Computed values

rhombohedral Cd6ZnSe7 (space group R3m, #160)
functional: HSE06
volume: 28.1 Å³/atom

Ag3PS4 (space group P-43m), +1.5% biaxial strain in the (111) plane
functional: r²SCAN
volume: 22.1 Å³/atom
measured: unstrained Ag3PS4 (Pmn21): volume 21.32 Å³/atom (diffraction)

HfV2B6 (space group P6/mmm)
functional: MS2
volume: 8.5 Å³/atom

trigonal ordered HgSe0.125Te0.875 (space group P3m1, #156)
functional: PBEsol
volume: 33.8 Å³/atom

tetragonal Ta3Te2 (space group I4/mmm, #139)
functional: vdW-DF3-opt2
volume: 22.3 Å³/atom

tetragonal AlO (space group I4/mmm, #139)
functional: PET-OMAD-S (machine-learned potential)
volume: 12.8 Å³/atom

cubic NbOsAs (space group F-43m, #216)
functional: GAM
volume: 17.8 Å³/atom

monoclinic KNa2TlBr3Cl (space group Pm, #6)
functional: PET-OMat-S+D3(BJ) (machine-learned potential)
volume: 29.6 Å³/atom

tetragonal RbCd4P2As (space group P4/mmm, #123)
functional: sX-LDA
volume: 25.2 Å³/atom

tetragonal NiPdSi4 (space group P4/mmm, #123)
functional: PET-OMat-S (machine-learned potential)
volume: 14.8 Å³/atom

Ge3Si (space group P-4m2)
functional: PBEsol
volume: 22.0 Å³/atom

tetragonal Nb8Ir (space group I4/mmm, #139)
functional: r²SCAN
volume: 17.5 Å³/atom

AlGaN2 (space group P-4m2), 2 + 2 superlattice
functional: PBEsol
volume: 10.9 Å³/atom

tetragonal ordered In0.25Ga0.5Al0.25As (space group P-42m, #111)
functional: r²SCAN
volume: 24.1 Å³/atom

tetragonal In2SiS (space group I-42d, #122)
functional: PET-MAD-S 1.6 (machine-learned potential)
volume: 27.0 Å³/atom

MgCuAgSiSe4 (space group I-4)
functional: PBEsol+D3(BJ)-ATM
volume: 22.3 Å³/atom

rutile IrO2
functional: MACE-MPA-0 (machine-learned potential)
volume: 11.1 Å³/atom
measured: volume 10.68 Å³/atom (diffraction)

CsPtO6I (space group P312)
functional: WC
volume: 17.8 Å³/atom

hexagonal RbIn2TlSe4 (space group P-6m2, #187), -1% equibiaxial strain in (10-10)
functional: SCAN+rVV10
volume: 27.2 Å³/atom

rhombohedral P4Se3 (space group R-3m, #166)
functional: r2SCAN+rVV10
volume: 20.6 Å³/atom

tetragonal Mg4AuCu3 (space group P4/mmm, #123)
functional: PET-MAD-S 1.6 (machine-learned potential)
volume: 15.8 Å³/atom

hexagonal Na (space group P6_3/mmc, #194)
functional: WC
volume: 36.5 Å³/atom
measured: volume 37.81 Å³/atom (5 K, diffraction)

CdI2-type HfS2
functional: PET-OMat-S+D3(BJ) (machine-learned potential)
volume: 21.5 Å³/atom

monoclinic ordered Cs1.5Rb0.5AuP (space group Pm, #6), -1.5% equibiaxial strain in (001)
functional: optB88-vdW
volume: 33.0 Å³/atom

O3-type NaFeO2
functional: optPBE-vdW
remark: not the ground state
volume: 10.9 Å³/atom
measured: NaFeO2 (Pna21): volume 13.60 Å³/atom (diffraction)

monoclinic ordered CuIn0.5Ga0.5SeTe (space group C2, #5), +3% equibiaxial strain in (001)
functional: HSE06
volume: 27.3 Å³/atom

rhombohedral ordered MgS0.5Se0.25Te0.25 (space group R3m, #160)
functional: PET-MAD-S 1.6 (machine-learned potential)
volume: 26.1 Å³/atom

rhombohedral BiGaO3 (space group R3c, #161)
functional: PBEsol
volume: 12.1 Å³/atom

La2PdNiSb2 (space group P-6m2)
functional: GAM
remark: doubtful: it relaxed to a cell whose proportions differ from the given one's by over 8%
volume: 25.1 Å³/atom

ZrNbCN (space group P4/mmm)
functional: r²SCAN
volume: 11.7 Å³/atom

Pb2SeTe (space group Pmmn)
functional: r²SCAN
volume: 32.2 Å³/atom

Hf2SSeTe2 (space group Imm2)
functional: MACE-MPA-0 (machine-learned potential)
volume: 29.0 Å³/atom